Computed values

With DFT-HSE06, we obtain for PrAg₇O₁₂ (space group Im3̄, #204) (+2.25% uniaxial strain along [110]) (remark: 4f levels left out) a computed band gap of 0.00 eV. Calculations on Sr₃Hg₂P₄ (space group C2/m, #12) with DFT (LDA) yield a computed band gap of 0.00 eV. With PBEsol0, we obtain for RbVBr₃ (space group P6₃/mmc, #194) (+1.5% uniaxial strain along [1-100]) a computed band gap of 3.87 eV. With DFT-PBEsol, we obtain for AlB₄N₅ (space group I4̄, #82) (+1.5% uniaxial strain along [001]) a computed band gap of 3.70 eV. Calculations on C₃H₆CrN₂O₆ (space group P2₁/m, #11) (-2.25% biaxial strain in the (001) plane) with PBEsol0 yield a computed band gap of 3.58 eV. With AM05, we obtain for CS14 (space group R-3m) (at 1.5 GPa) a computed band gap of 2.26 eV. Calculations on Nb2GaAl3 (space group R-3m) with HSE03 yield a computed band gap of 0.00 eV. With DFT-HSE06, we obtain for Y₃FeIn₅ (space group P6̄2m, #189) (remark: not the ground state) a computed band gap of 0.00 eV. With DFT-HSE06, we obtain for Co₄P₄Se₃S (space group R3, #146) a computed band gap of 1.74 eV. Calculations on Ti₄TaSi₅ (space group P4/mmm, #123) (on the lattice of Ti4TaAl5) with DFT-PBEsol yield a computed band gap of 0.00 eV. Calculations on Cr₈Ir (space group I4/mmm, #139) with DFT-PBEsol yield a computed band gap of 0.00 eV. Calculations on CdMn₂O₄ (cadmium manganite) (space group Imma, #74) with HSE03 yield a computed band gap of 1.39 eV. Calculations on ScPbIO₆ (space group P312, #149) with M05 yield a computed band gap of 4.31 eV. With DFT-PBEsol, we obtain for In₄BAs₃Sb₂ (space group R3m, #160) (+1.5% biaxial strain in the (11-20) plane) a computed band gap of 0.00 eV. With DFT-r2SCAN, we obtain for K₂CdSnI₆ (space group R3, #146) (+2% biaxial strain in the (0001) plane) a computed band gap of 1.55 eV. Calculations on PbGeTeO₆ (space group P6̄c2, #188) (on the lattice of BaGeTeO6) with mBJ yield a computed band gap of 3.88 eV. With BLYP+D3(BJ), we obtain for ZnSiO₃ (zinc metasilicate) (space group R3c, #161) a computed band gap of 3.77 eV. Calculations on Pd₂Pt₂Al (space group I4/mmm, #139) (on the lattice of Pd2Au2Al) with DFT-r2SCAN yield a computed band gap of 0.00 eV. Calculations on CaPdGa (space group P2₁/c, #14) with HSE12s yield a computed band gap of 0.00 eV. With mBJ, we obtain for RbAlSe₂O₈ (space group P3̄m1, #164) (at 16 GPa) a computed band gap of 5.80 eV. Calculations on PbCrF₆ (space group Fm3̄m, #225) with SCAN+rVV10 yield a computed band gap of 0.00 eV. With DFT-HSE06, we obtain for GaAlPAs (space group Pmm2, #25) (+0.75% biaxial strain in the (100) plane) a computed band gap of 1.85 eV. Calculations on RbYBiH (space group R3m, #160) with MS2 yield a computed band gap of 1.79 eV. With DFT-HSE06, we obtain for CoGaAl (space group P4₂/mmc, #131) (+1% uniaxial strain along [001]) a computed band gap of 0.00 eV. Calculations on AuZnI₃ (space group C2/m, #12) (on the lattice of InZnI3) with DFT (LDA) (remark: doubtful: a control may not isolate what it is meant to, or may not be quite as described) yield a computed band gap of 2.12 eV. Calculations on YPdSn2 (space group P4/nmm) with optPBE-vdW yield a computed band gap of 0.00 eV. With DFT-HSE06, we obtain for PtAg15 (space group P-6m2) a computed band gap of 0.00 eV. Calculations on AgPd₂Sn₄ (space group R3̄m, #166) with DFT-PBEsol yield a computed band gap of 0.00 eV. As measured, unstrained MgTa2O6 (P42/mnm) has a band gap of 4.28 eV (absorption edge in optical transmission). Calculations on MgTa₂O₆ (magnesium ditantalate) (space group P4₂/mnm, #136) (-1.5% biaxial strain in the (001) plane) with SCAN+rVV10 yield a computed band gap of 3.40 eV. With M05-2X, we obtain for TlF (thallous fluoride) (space group P6₃/mmc, #194) a computed band gap of 6.13 eV. With DFT-HSE06, we obtain for Ag₈Ni (space group I4/mmm, #139) (on the lattice of Pt8Ni) a computed band gap of 0.00 eV. With DFT-r2SCAN, we obtain for Cr₃Mo₃Si₂ (space group R3̄, #148) (+2% uniaxial strain along [1-100], other dimensions held) a computed band gap of 0.00 eV.